DFT results

When MoCo2Al3 [#123] is calculated with r2SCAN, the density is 6.519 g/cm³, the mean distance to the nearest neighbour is 2.485 Å, the lattice constant a is 2.803 Å, the lattice constant c is 9.556 Å and the mean distance from the Mo site to its 8 nearest neighbours is 2.777 Å.
We ran r2SCAN on Y2NiAg [#38] and found that its density is 6.396 g/cm³, its mean distance to the nearest neighbour is 2.864 Å, its lattice constant a is 4.550 Å, its lattice constant b is 3.756 Å, its lattice constant c is 10.46 Å and its mean distance from the Ni site to its 9 nearest neighbours is 2.945 Å.
When La2PtGe [#38] is calculated with PBEsol, the density is 8.944 g/cm³, the mean distance to the nearest neighbour is 2.929 Å, the lattice constant a is 4.333 Å, the lattice constant b is 4.197 Å, the lattice constant c is 11.14 Å and the mean distance from the Pt site to its 9 nearest neighbours is 3.049 Å.
When Cs4K2Rb2SeS3 [Fmm2] is calculated with HSE06, the density is 3.109 g/cm³, the mean distance to the nearest neighbour is 3.437 Å, the lattice constant a is 11.29 Å, the lattice constant b is 11.32 Å, the lattice constant c is 15.98 Å and the mean distance from S to its 8 nearest neighbours is 3.445 Å.
We ran r2SCAN on Ra2Zn4AsP3 [Amm2] and found that its density is 6.481 g/cm³, its mean distance to the nearest neighbour is 2.680 Å, its lattice constant a is 5.763 Å, its lattice constant b is 5.761 Å, its lattice constant c is 13.60 Å and its mean distance from the Zn site to its 8 nearest neighbours is 2.689 Å.
When CsNa2SbSe3S [#8] is calculated with r2SCAN, the density is 3.597 g/cm³, the mean distance to the nearest neighbour is 2.674 Å, the lattice constant a is 9.105 Å, the lattice constant b is 10.88 Å, the lattice constant c is 6.940 Å and the β of the conventional cell is 130.1 °.
We ran r2SCAN on GaAuBi2 [#160] and found that its density is 8.854 g/cm³, its mean distance to the nearest neighbour is 2.746 Å, its lattice constant a is 4.413 Å, its lattice constant c is 22.84 Å and its mean distance from the Au site to its 4 nearest neighbours is 2.780 Å.
When La3Sb2Te [#164] is calculated with PBEsol, the density is 6.543 g/cm³, the mean distance to the nearest neighbour is 3.198 Å, the lattice constant a is 4.558 Å, the lattice constant c is 11.12 Å and the mean distance from the La site to its 6 nearest neighbours is 3.218 Å.
When CaTiF6 [Fm-3m] (-1% uniaxial strain along [110]) is calculated with r2SCAN, the density is 2.401 g/cm³, the mean distance to the nearest neighbour is 1.917 Å, the shortest distance from F to its first shell of neighbours is 1.869 Å, the longest distance from F to its first shell of neighbours is 1.870 Å and the mean transverse strain is 0.409 %.
When Ti2Co3NiAl6 [I4mm] is calculated with r2SCAN, the density is 5.287 g/cm³, the mean distance to the nearest neighbour is 2.511 Å, the lattice constant a is 3.975 Å, the lattice constant c is 19.61 Å, the mean distance from Ni to its 8 nearest neighbours is 2.465 Å and the mean distance from Co to its 8 nearest neighbours is 2.455 Å.
When Li2CaSe2 [P-3m1] is calculated with r2SCAN, the density is 3.327 g/cm³, the mean distance to the nearest neighbour is 2.658 Å, the lattice constant a is 4.204 Å, the lattice constant c is 6.911 Å and the mean distance from the Ca site to its 6 nearest neighbours is 2.977 Å.
We ran r2SCAN on Pt3Au6Zn2Hg [Cmm2] and found that its density is 17.51 g/cm³, its mean distance to the nearest neighbour is 2.746 Å, its lattice constant a is 4.062 Å, its lattice constant b is 12.41 Å, its lattice constant c is 7.895 Å and its mean distance from Zn to its 12 nearest neighbours is 2.812 Å.
We ran r2SCAN on Ti2Sn3C5 [#156] and found that its density is 5.782 g/cm³, its mean distance to the nearest neighbour is 2.095 Å, its lattice constant a is 3.547 Å, its lattice constant c is 13.49 Å and its mean distance from the Sn site to its 4 nearest neighbours is 2.179 Å.
When Au5Se [#189] is calculated with r2SCAN, the density is 16.22 g/cm³, the mean distance to the nearest neighbour is 2.918 Å, the lattice constant a is 5.112 Å, the lattice constant c is 4.810 Å and the mean distance from the Au site to its 12 nearest neighbours is 2.947 Å.
When In2BaCl2Br2 [#12] is calculated with rVV10, the density is 3.901 g/cm³, the mean distance to the nearest neighbour is 3.098 Å, the lattice constant a is 15.28 Å, the lattice constant b is 4.505 Å, the lattice constant c is 7.948 Å and the β of the conventional cell is 111.6 °.
We ran r2SCAN on BaCdH2O2F2 [#6] and found that its density is 4.686 g/cm³, its mean distance to the nearest neighbour is 1.538 Å, its lattice constant a is 5.118 Å, its lattice constant b is 3.796 Å, its lattice constant c is 5.869 Å and its β of the conventional cell is 91.18 °.
When diamond (C) (uniaxial strain ∥ [110]: -1.5%) is calculated with r2SCAN, the density is 3.574 g/cm³, the mean distance to the nearest neighbour is 1.529 Å, the shortest distance from C to its first shell of neighbours is 1.529 Å, the longest distance from C to its first shell of neighbours is 1.543 Å and the mean transverse strain is 0.090 %. In experiments on unstrained C (diamond, Fd-3m), the density is 3.5 g/cm³ (CVD).
When BaSrCdAs2 [#36] is calculated with r2SCAN, the density is 5.282 g/cm³, the mean distance to the nearest neighbour is 2.930 Å, the lattice constant a is 4.548 Å, the lattice constant b is 17.66 Å, the lattice constant c is 7.631 Å and the mean distance from the Cd site to its 4 nearest neighbours is 2.794 Å.
We ran r2SCAN on La2ZnTiO6 [#148] and found that its density is 6.584 g/cm³, its mean distance to the nearest neighbour is 2.054 Å, its lattice constant a is 5.623 Å, its lattice constant c is 13.46 Å and its mean distance from the Ti site to its 6 nearest neighbours is 1.954 Å.
We ran rVV10 on CoV2S6 [#12] and found that its density is 3.653 g/cm³, its mean distance to the nearest neighbour is 2.270 Å, its lattice constant a is 13.11 Å, its lattice constant b is 3.267 Å, its lattice constant c is 7.856 Å and its β of the conventional cell is 107.4 °.
We ran r2SCAN on Mg2NbPd2Au [I4/mmm] and found that its density is 9.399 g/cm³, its mean distance to the nearest neighbour is 2.786 Å, its lattice constant a is 4.127 Å, its lattice constant c is 22.88 Å, its mean distance from Pd to its 12 nearest neighbours is 2.834 Å and its mean distance from Au to its 12 nearest neighbours is 2.870 Å.
When Pb2MgI6 [#162] is calculated with HSE06+D3, the density is 5.312 g/cm³, the mean distance to the nearest neighbour is 3.010 Å, the lattice constant a is 7.784 Å, the lattice constant c is 7.151 Å and the mean distance from the Mg site to its 6 nearest neighbours is 2.948 Å.
When ZnCdBr4 [P2221] is calculated with r2SCAN, the density is 4.203 g/cm³, the mean distance to the nearest neighbour is 2.489 Å, the lattice constant a is 5.936 Å, the lattice constant b is 11.27 Å and the mean distance from the Br site to its 2 nearest neighbours is 2.522 Å.
When MgGe3S2Se2 [#166] is calculated with r2SCAN, the density is 4.669 g/cm³, the mean distance to the nearest neighbour is 2.728 Å, the lattice constant a is 3.880 Å and the mean distance from the Ge site to its 6 nearest neighbours is 2.772 Å.
We ran r2SCAN on Ga2BAlN3As [#6] and found that its density is 5.149 g/cm³, its mean distance to the nearest neighbour is 1.818 Å, its lattice constant a is 5.248 Å, its lattice constant b is 3.234 Å, its lattice constant c is 5.592 Å and its β of the conventional cell is 91.32 °.
We ran r2SCAN on Ir3PtGe4 [#123] and found that its density is 14.94 g/cm³, its mean distance to the nearest neighbour is 2.676 Å, its lattice constant a is 2.941 Å, its lattice constant c is 13.65 Å and its mean distance from the Ge site to its first shell of neighbours is 2.840 Å.
We ran r2SCAN on MoN [P-62m] and found that its density is 8.464 g/cm³, its mean distance to the nearest neighbour is 2.029 Å, its lattice constant a is 5.132 Å, its lattice constant c is 2.837 Å and its mean distance from the Mo site to its first shell of neighbours is 2.103 Å. Experiment gives MoN (hexagonal) a density of 9.18 g/cm³ (theoretical density).
We ran PBEsol on half-Heusler LuNiBi [#216] and found that its density is 11.70 g/cm³, its mean distance to the nearest neighbour is 2.733 Å, its lattice constant a is 6.311 Å and its mean distance from the Lu site to its 4 nearest neighbours is 2.733 Å. Measurements on it find a = 6.34 Å (half-Heusler (MgAgAs type), single crystal, X-ray diffraction).
We ran r2SCAN on LaNiRuSn2 [#119] and found that its density is 8.244 g/cm³, its mean distance to the nearest neighbour is 2.740 Å, its lattice constant a is 4.377 Å, its lattice constant c is 11.27 Å and its mean distance from the Sn site to its 4 nearest neighbours is 2.568 Å.
When Cs3Rb5Se4 [#6] is calculated with HSE06, the density is 3.725 g/cm³, the mean distance to the nearest neighbour is 3.472 Å, the lattice constant a is 8.796 Å, the lattice constant b is 5.419 Å, the lattice constant c is 10.68 Å and the β of the conventional cell is 90.24 °.
We ran r2SCAN on CsCl-type MnRh ((110)-plane biaxial strain: +0.8%) and found that its density is 9.399 g/cm³, its mean distance to the nearest neighbour is 2.614 Å, its shortest distance from Mn to its first shell of neighbours is 2.614 Å, its longest distance from Mn to its first shell of neighbours is 2.638 Å and its strain normal to the (110) plane is -0.590 %.
When Ti5Ni3 [#123] is calculated with r2SCAN, the density is 6.055 g/cm³, the mean distance to the nearest neighbour is 2.596 Å, the lattice constant a is 2.977 Å, the lattice constant c is 12.86 Å and the mean distance from the Ni site to its 8 nearest neighbours is 2.604 Å.